Calculated properties

Compound  Space group  Method  Result  experimental value
La2Rh2Cd  P4/mbm  the RPA on formation and cohesion (on PBEsol's orbitals)  ΔE_f^RPA -0.53 eV/atom  -
C5H6OS2  P21  r²SCAN+D4  density ρ 1.47 g/cm3; formation energy with respect to competing phases 206 meV atom⁻¹  -
CrWF6  C2/m  r²SCAN+U  volume 13.9 Å^3/atom  -
YAuO2(SeO4)  P-1  r²SCAN+rVV10  density ρ 6.09 g/cm3; formation energy with respect to competing phases 64 meV atom⁻¹; cohesive energy E_c 4.57 eV/atom  -
NaNiF4  Cmc21  r²SCAN+U  volume 11.9 Å^3/atom  -
Lu2MnSe4  Fd-3m  DFT (r2SCAN)  volume 26.5 Å^3/atom  -
Mn3Ge2O5(OH)4  P31m  r²SCAN+rVV10  formation energy from the elements -1.64 eV/atom  -
Y2GeI2  R-3m  r²SCAN+rVV10  density ρ 5.16 g/cm3; formation energy with respect to competing phases -57 meV atom⁻¹; cohesive energy E_c 4.58 eV/atom  -
Sr3V2H2O5  Immm  r²SCAN linear response, Monte Carlo  antiferromagnetic ordering temperature T_N from linear-response exchange parameters 230 K  -
AlTi4N3  P63/mmc  DFT (r2SCAN)  formation energy from the elements -1.64 eV/atom  -
Pd3AsSe5  P31m  DFT (r2SCAN)  total magnetic moment per atom 0.00 Bohr magnetons per atom  -
Ni2CoFe3O8 (nickel cobalt iron oxide)  Imm2  r²SCAN+U  density ρ 5.41 g/cm3  -
YPtGe  Pnma  DFT (PBE)  volume 19.7 Å^3/atom  -
Fe2V4O13 (iron vanadium oxide)  P2/m  r²SCAN+U  volume 19.3 Å^3/atom  Fe2V4O13 (P21/c): volume 14.66 Å³/atom (diffraction)
SrAlSbTe4  Pmma  DFT (r2SCAN)  volume 36.4 Å^3/atom  -
ordered W0.5Mo0.5F3  P4/mmm  r²SCAN+U  calculated smallest direct gap 3.53 eV  -